First-principles data

formula & space group & lab value & method & unit-cell edge length a [Å] & b [Å] & lattice constant c [Å] & ρ [g cm⁻³] & average nearest-neighbor distance [Å] \\
\hline
C5H4N2O3S2 & P-1, #2 & a = 5.833, b = 7.459, c = 9.197 Å (293 K, X-ray diffraction, on the paper's own axes) & HSE06+D3 & 5.795 & 7.387 & 9.165 & 1.901 & 1.230 \\